{"compound": "silicon monoselenide", "space_group": "No. 36", "method": "r2SCAN meta-GGA", "theoretical Kane parameter Ep for the transition across the lowest direct bandgap [eV]": 0.13}
{"compound": "Ba2GeAs2", "space_group": "P21/c", "method": "r2SCAN+rVV10", "lattice thermal conductivity κa at 300 K from r2SCAN BTE calculations [W m⁻¹ K⁻¹]": 1.68, "component of the lattice thermal conductivity tensor along b at 300 K (DFT-r2SCAN, BTE) [W m⁻¹ K⁻¹]": 1.79, "κph ∥ c (300 K, BTE, r2SCAN) [W m⁻¹ K⁻¹]": 1.78, "thermal-conductivity-weighted median phonon mean free path at 300 K from r2SCAN BTE calculations [nm]": 29.2, "average LTC at 300 K excluding isotope scattering, from r2SCAN Boltzmann transport calculations [W m⁻¹ K⁻¹]": 1.78, "four-phonon contribution to the total scattering rate of heat-carrying phonons at 300 K (BTE, r2SCAN) [%]": 5.2}
{"compound": "Tl2MgSiTe4", "space_group": "No. 121", "method": "r2SCAN meta-GGA", "formation energy per atom [eV/atom]": -0.49}
{"compound": "Mg3In2Se6", "space_group": "No. 146", "method": "r2SCAN meta-GGA", "theoretical Kane parameter Ep for the transition across the lowest direct bandgap [eV]": 1.10}
{"compound": "LaAu3Si2", "space_group": "No. 12", "method": "r2SCAN, with independent particles", "extinction coefficient κ of the film at a wavelength of 365 nm": 2.37, "index of refraction of the film at 365 nm": 2.36}
{"compound": "Ca8Fe5Al3O20", "space_group": "No. 6", "method": "r2SCAN+U", "average volume per atom [Å³/atom]": 12.1}
{"compound": "Zr4Ga2S", "space_group": "No. 55", "method": "r2SCAN meta-GGA", "average volume per atom [Å³/atom]": 20.8}
{"compound": "AuCdSn", "space_group": "No. 216", "method": "r2SCAN meta-GGA", "electrical resistivity at 300 K [μΩ-cm]": 9.1}
{"compound": "Ag2CdSiTe3Se", "space_group": "No. 8", "method": "r2SCAN, of the electrons alone, at long wavelengths", "birefringence": 0.111, "optical refractive index": 2.968}
{"compound": "MnSnF6", "space_group": "No. 148", "method": "HSE06 hybrid DFT", "theoretical direct band gap [eV]": 3.97}
{"compound": "Mg3OsO6", "space_group": "No. 148", "method": "r2SCAN meta-GGA", "formation energy per atom [eV/atom]": -2.21}
{"compound": "Fe4CoAl5", "space_group": "P4/mmm", "method": "r2SCAN, with independent particles", "extinction coefficient κ of the film at a wavelength of 193 nm": 2.35, "index of refraction of the film at 193 nm": 2.11}
{"compound": "La4MgTi3O12", "space_group": "P-1", "system": "(11-2) surface", "method": "r2SCAN meta-GGA", "surface energy σ [J m-2]": 1.25}
{"compound": "Ni3Bi2Se2", "space_group": "No. 12", "system": "(001) slab, spin-unpolarized", "method": "r2SCAN+rVV10", "surface energy σ [J m-2]": 0.41}
{"compound": "löllingite-type ruthenium diarsenide", "method": "DD-RSH-CAM with spin-orbit coupling", "theoretical E_gap [eV]": 0.78, "lab value": "band gap = 0.69 eV (powder, temperature-dependent resistivity)"}
{"compound": "Sm2TlH2", "space_group": "No. 139", "method": "r2SCAN, from the optical spectrum", "free-carrier plasma frequency ωp [eV]": 3.51}
{"compound": "benitoite-type BaTiSi3O9", "method": "r2SCAN, quasi-harmonic to first order", "r²SCAN orientation-averaged coefficient of linear thermal expansion at 300 K [ppm/°C]": 3.5, "r2SCAN average linear TEC in the range 300–1000 K [ppm/°C]": 4.7, "r2SCAN Grüneisen parameter γ at 300 K": 0.61, "thermal pressure coefficient αK_T at 300 K calculated with r²SCAN [MPa/K]": 1.22}
{"compound": "Sc5SbTe4", "space_group": "No. 87", "method": "r2SCAN meta-GGA", "bulk elastic modulus [GPa]": 67}
{"compound": "La4AuTe3", "space_group": "No. 221", "method": "HSE06 hybrid DFT", "theoretical E_gap [eV]": 0.00}
{"compound": "GdNiAl2", "space_group": "No. 63", "method": "r2SCAN meta-GGA", "D_calc [g/cc]": 6.22, "energy above the convex hull of competing phases [meV per atom]": -24, "energy of cohesion [eV/atom]": 4.60, "density of states at the Fermi energy [per eV per atom]": 0.45}
{"compound": "aragonite calcium carbonate", "space_group": "No. 62", "method": "r2SCAN meta-GGA", "shear modulus μ [GPa]": 39, "Young's modulus of elasticity [GPa]": 99, "lab value": "shear modulus = 39 GPa (aragonite), Young's modulus = 92.6 GPa (aragonite)"}
{"compound": "monoclinic GaTe", "space_group": "C2/m", "method": "r2SCAN meta-GGA", "electronic contribution to the dielectric constant from r2SCAN": 8.66, "lab value": "electronic permittivity = 6.2"}
{"compound": "Lu3TaO7", "space_group": "No. 20", "method": "r2SCAN meta-GGA", "D_calc [g/cc]": 9.68, "energy above the convex hull of competing phases [meV per atom]": 14, "energy of cohesion [eV/atom]": 7.37}
{"compound": "Ge2SiAs3", "space_group": "C2/m", "method": "r2SCAN+D4", "theoretical E_gap [eV]": 0.86}
{"compound": "BaZn2Sb2", "space_group": "Pnma", "method": "r2SCAN with the gap of HSE06, with independent particles", "extinction coefficient κ of the film at a wavelength of 365 nm": 3.09, "index of refraction of the film at 365 nm": 3.33}
{"compound": "Li2SnS3", "space_group": "No. 9", "system": "(001) slab", "method": "r2SCAN+rVV10", "surface energy σ [J m-2]": 0.53}
{"compound": "Ga2TeSe2", "space_group": "No. 109", "system": "(110) slab", "method": "r2SCAN+rVV10", "VBM depth below vacuum [eV]": 5.63}
{"compound": "strontium dialuminate", "space_group": "No. 15", "method": "r2SCAN meta-GGA", "magnetic moment per atom [μB/atom]": 0.00}
{"compound": "AgMg2AlS4", "space_group": "I-42m", "system": "(112) surface", "method": "r2SCAN+rVV10", "surface energy σ [J m-2]": 0.88}
{"compound": "IrCu2Ga7", "space_group": "No. 128", "system": "(111) slab", "method": "r2SCAN meta-GGA", "surface energy σ [J m-2]": 0.90}
{"compound": "Ti2Si2O7", "space_group": "No. 12", "method": "r2SCAN meta-GGA", "D_calc [g/cc]": 3.61, "energy above the convex hull of competing phases [meV per atom]": 39, "energy of cohesion [eV/atom]": 6.56}
{"compound": "As2Te2Se", "space_group": "No. 166", "method": "rev-vdW-DF2", "theoretical E_gap [eV]": 0.33, "lab value": "As2Te2Se (amorphous): optical gap = 0.89 eV (optical absorption edge)"}